pyrite IrTe2: theory against experiment

### Lattice constant a
| source | value | notes |
|---|---|---|
| r2SCAN meta-GGA | 6.506 Å | calculated |
| PBE+D3(BJ) | 6.466 Å | calculated |
| DFT (PBE) | 6.541 Å | calculated |
| expt. | 6.432 Å | powder |

### Bulk modulus
| source | value | notes |
|---|---|---|
| r2SCAN meta-GGA | 121 GPa | calculated |
| r²SCAN+rVV10 | 126 GPa | calculated |
| expt. | 126 GPa | powder |